Simulation summary

K2CaMgF6 (space group Fm-3m) was studied in PBE0-1/3, where its calculated band gap equals 10.7 eV.
Within DFT-PBEsol, La5 Li1 S8 (space group I4̄, no. 82) is found to have a formation energy of -2.2 eV/atom.
Within PET-OMat-S (machine-learned potential), Au1 Cu1 Er2 (space group Fm3̄m, no. 225) is found to have a volume of 21 Å³/atom.
Rh1 W1 Zr2 (space group P4/mmm, no. 123) was studied in DFT-HSE06, where its lowest optical phonon at the zone centre (negative if imaginary) equals 118.0 cm⁻¹.
InGa3P4 (space group P3m1) was studied in DFT-HSE06, where its calculated band gap equals 1.7 eV.
Within PET-OMat-S (machine-learned potential), Au2 Rh1 Sc1 (space group I4/mmm, no. 139) is found to have a bulk modulus of 151 GPa.
O8 Pd4 Sr1 (space group R3̄m, no. 166) was studied in DFT-HSE06, where its volume equals 15 Å³/atom.
Mn₂AlB₂ MAB phase (+1% uniaxial strain along [100]) was studied in PET-OMat-S (machine-learned potential), where its volume equals 9 Å³/atom. When unstrained Mn2AlB2 (Cmmm) is measured, the volume is 9.35 Å³/atom (diffraction).
Within DFT-PBEsol, In5P4Sb (space group Imm2) is found to have a lowest optical phonon at the zone centre (negative if imaginary) of 40.01 cm⁻¹, a mean lattice thermal conductivity at 300 K of 14.34 W/(m K) and a mean lattice thermal conductivity at 300 K with a single isotope of each element of 14.39 W/(m K).
Within DFT-r2SCAN, ordered Ge₀.₈Sn₀.₂ (space group C2/m, no. 12) is found to have a mean distance from Sn to its 4 nearest neighbours of 2.629 Å.
Ga1 In3 N5 Sc1 (space group R3m, no. 160) (-2.25% biaxial strain in the (0001) plane) was studied in PET-MAD-S 1.6+D3(BJ) (machine-learned potential) (remark: without LO-TO splitting), where its highest zone-center phonon frequency equals 708 cm-1.
Pt1 Ru1 (space group Pmma, no. 51) was studied in PET-OMat-S (machine-learned potential), where its highest zone-centre vibration of the computed cell equals 209.5 cm⁻¹.
Within DFT-HSE06, Ba5 Bi2 O1 Te1 (space group P4/mmm, no. 123) is found to have a lowest optical phonon at the zone centre (negative if imaginary) of -46.48 cm⁻¹.
Within DFT-PBEsol, ordered Si₀.₅Ge₂.₅P₄ (space group Cc, no. 9) (remark: without LO-TO splitting) is found to have a highest zone-center phonon frequency of 502 cm-1.
Ag2 Cd1 S3 Se1 Sn1 (space group Cm, no. 8) was studied in HISS, where its mean electron effective mass equals 0.18 m_e.
Mg1 S4 Si1 Tl2 (space group I4̄2m, no. 121) was studied in DFT-HSE06, where its volume equals 24 Å³/atom.
Within PET-OMAD-S (machine-learned potential), ordered HgSe₀.₅Te₀.₅ (space group P3m1, no. 156) (+0.75% uniaxial strain along [1-100]) is found to have an energy relative to the unstrained cell of 0.204 meV/atom and a uniaxial stress, positive in tension of 0.268 GPa.
Al1 In2 La1 O6 (space group R3̄, no. 148) was studied in DFT (LDA), where its calculated band gap equals 2.6 eV.
α-MgSO₄ was studied in mBJ, where its calculated band gap equals 8.5 eV.
Ge1 Pd1 Si1 (space group I4mm, no. 107) was studied in LAK, where its formation energy equals 0.3 eV/atom.
Ta1 Ti1 (space group P4/mmm, no. 123) was studied in DFT-HSE06 (remark: doubtful: it includes the strain energy of another functional's geometry), where its formation energy equals 0.2 eV/atom.
Within PET-OMat-S (machine-learned potential), Au1 Ni1 Te1 (space group F4̄3m, no. 216) (remark: without LO-TO splitting) is found to have a highest zone-center phonon frequency of 164 cm-1.
Br6 Cs1 In1 Sr1 (space group P312, no. 149) was studied in PBEsol+D3(BJ), where its mean electron effective mass equals 0.72 m_e.
Ta2NbV2N5 (space group P3m1) was studied in AM05, where its density of states within about 0.2 eV of the Fermi level equals 0.110 states/eV per atom.
S6 Te2 Zr1 (space group C2/m, no. 12) (-2% biaxial strain in the (001) plane) was studied in r²SCAN+D3(BJ), where its lattice constant a equals 11.82 Å, its lattice constant b equals 3.673 Å, its lattice constant c equals 10.68 Å, its density equals 4.209 g/cm³, its mean distance to the nearest neighbour equals 2.599 Å and its shortest distance from Zr to its first shell of neighbours equals 2.574 Å.
Cs3Rb2LiSb2 (space group R-3m) was studied in rev-vdW-DF2, where its mean electron effective mass equals 0.15 m_e.
Au1 Ge1 Y2 (space group Amm2, no. 38) was studied in PET-OMat-S (machine-learned potential), where its bulk modulus equals 79 GPa.
1T-TaS₂ was studied in rev-vdW-DF2 (remark: without LO-TO splitting), where its highest zone-center phonon frequency equals 371 cm-1. In experiments on TaS2 (2H, P63/mmc), the highest zone-centre phonon is 404 cm⁻¹ (single crystal, 300 K, Raman spectroscopy).
Within PET-OMat-S+D3(BJ) (machine-learned potential), Ge1 Li2 S2 Se2 Sr1 (space group C2, no. 5) (+2% biaxial strain in the (001) plane, other dimensions held) is found to have an energy relative to the unstrained cell of 5.398 meV/atom and a mean in-plane stress, positive in tension of 1.898 GPa.
NbTi2Mo3 (space group Amm2) was studied in DFT-r2SCAN, where its density equals 8.167 g/cm³, its mean distance to the nearest neighbour equals 2.675 Å, its lattice constant a equals 3.167 Å, its lattice constant b equals 4.607 Å, its lattice constant c equals 13.28 Å and its mean distance from the Ti site to its first shell of neighbours equals 2.881 Å.
Ag2Pb2Se3 (space group C2/m) was studied in DFT-r2SCAN, where its density equals 7.608 g/cm³, its mean distance to the nearest neighbour equals 2.750 Å, its lattice constant a equals 13.33 Å, its lattice constant b equals 4.469 Å, its lattice constant c equals 7.241 Å and its β of the conventional cell equals 118.7 °.
Mg1 S1 Se1 Zn1 (space group P1, no. 1) (+2.4% biaxial strain in the (001) plane) was studied in DFT-r2SCAN, where its static dielectric constant equals 9.